First-principles data

Compound & Symmetry & System & Theory & Remark & Result & measured \\
\hline
lithium peroxide (LiO) & P-6m2 & - & PBEsol & without LO-TO splitting & highest Γ-point phonon frequency 839 cm^-1 & LiO (P63/mmc): highest zone-centre phonon = 790 cm⁻¹ (powder, Raman) \\
Al5C3N & P63mc & - & LDA & - & mean atomic volume 11.1 Å^3/atom & volume = 11.22 Å³/atom (diffraction) \\
In3Al3Sb2As4 & P3m1 & - & PBEsol & - & frequency of the lowest Γ-point optical mode (negative values denote imaginary frequencies) 28.64 cm^-1 & - \\
BaSrZnGa & R3m & - & PET-OMat-S (machine-learned potential) & - & frequency of the lowest Γ-point optical mode (negative values denote imaginary frequencies) 48.91 cm^-1 & - \\
Sc2MoAl2Ga & C2/m & applied [010]–[100] shear of +1.8% & r2SCAN & - & N(E) within ~0.2 eV of E_F 0.705 states/eV per atom; energy relative to the unstrained structure 1.532 meV/atom; shear stress 1.536 GPa & - \\
zinc-blende aluminum nitride & - & +1.5% uniaxial deformation along [111] & PBEsol & - & energy relative to the unstrained structure 2.980 meV/atom; σ (uniaxial, tension positive) 6.197 GPa & - \\
CsCuC2 & P4/mmm & - & LDA & without LO-TO splitting & highest Γ-point phonon frequency 1999 cm^-1 & CsCuC2 (P42/mmc): highest zone-centre phonon = 1945 cm⁻¹ (powder, Raman) \\
Al7NAs6 & R3 & - & PBEsol & - & ε_s 12.7 & - \\
ordered Mg0.75Zn0.25Se & P-43m & - & r2SCAN & - & hole effective mass m_h* harmonically averaged over directions 0.488 m_0 & - \\
germanium ditelluride (GeTe2) & I4/mcm & - & PET-MAD-S 1.6 (machine-learned potential) & - & mean atomic volume 28.2 Å^3/atom & - \\
ordered BaZr0.5Ti0.5O3 & Fm-3m & -1.5% uniaxial deformation along [111] & HSE06 & - & computed bandgap energy 3.81 eV & unstrained BaZr0.5Ti0.5O3 (alloy, Pm-3m): band gap = 3.3 eV (diffuse reflectance) \\
Cu3AsSe4 & P-43m & 1 GPa & PET-OMat-S (machine-learned potential) & - & frequency of the lowest Γ-point optical mode (negative values denote imaginary frequencies) 50.01 cm^-1 & - \\